First-principles data

NiAs-type titanium(II) selenide by PET-MAD-S 1.6 (machine-learned potential) => volume per atom 17.3 Å^3/atom [measured: volume = 17.06 Å³/atom (diffraction)]
Al3In4N7 in R3m, #160 by SOGGA11 => volume per atom 13.3 Å^3/atom
ZnCd3S2Te2 in Pmm2, #25 by r2SCAN => volume per atom 28.4 Å^3/atom
Zn2Si2P2SbAs in C2 by r²SCAN-L => volume per atom 21.5 Å^3/atom
Lu2S2O6ClF in Pm by SevenNet-0 (machine-learned potential) => volume per atom 17.8 Å^3/atom
RbCs3Se2 in P-4m2, #115 by r²SCAN+D3(BJ) => volume per atom 47.4 Å^3/atom
monoclinic wolframite scandium orthoniobate by MACE-MPA-0+D3(BJ) (machine-learned potential) => volume per atom 11.8 Å^3/atom
Ti2PtNiAl2 in P-6m2 by r2SCAN => volume per atom 14.6 Å^3/atom
Cd3Mg2S3Se2 in R3m, #160 by OFR2 => volume per atom 25.1 Å^3/atom
ZrVB4 in P6/mmm by r²SCAN+SOC => volume per atom 9.0 Å^3/atom
TiMgN2 in R-3m, #166, at 1.5 GPa by PBEsol => volume per atom 9.6 Å^3/atom
Pt2Ge2TeS in P21, at 10 GPa by PBE0-1/3+SOC => volume per atom 17.5 Å^3/atom
Zn2LiNaK2Te4 in C222, #21 by PET-OMAD-S (machine-learned potential) => volume per atom 29.0 Å^3/atom
InCdPSe in R3m, #160 by PBEsol => volume per atom 26.7 Å^3/atom
AuSr2 in P-3m1, #164 by PBEsol => volume per atom 40.5 Å^3/atom
ZnHg3S2Te2 in Pmm2, #25 by optB88-vdW => volume per atom 29.8 Å^3/atom